According to HSE06, tetragonal TaPd2Al [P4/mmm, No. 123] ((001) in-plane biaxial strain of +2%) (remark: without LO-TO splitting) has a maximum zone-center phonon frequency (no LO-TO splitting) of 280 1/cm.

At the PBEsol level, tetragonal Pb2LaNbO6 [I4/m, No. 87] (remark: without LO-TO splitting) shows a maximum zone-center phonon frequency (no LO-TO splitting) of 759 1/cm.

At the PBEsol level, trigonal ordered Mo0.5W1.5Ta [P-3m1, No. 164] (remark: without LO-TO splitting) shows a maximum zone-center phonon frequency (no LO-TO splitting) of 237 1/cm.

According to PET-OMAD-S (machine-learned potential), zinc-blende SiGe [F-43m] (+1.2% uniaxial strain along [001]) (remark: without LO-TO splitting) has a maximum zone-center phonon frequency (no LO-TO splitting) of 402 1/cm. Measurements on Si0.5Ge0.5 (diamond-type random alloy, Fd-3m) find a highest zone-centre phonon of 490 cm⁻¹ (film, 300 K, Raman scattering).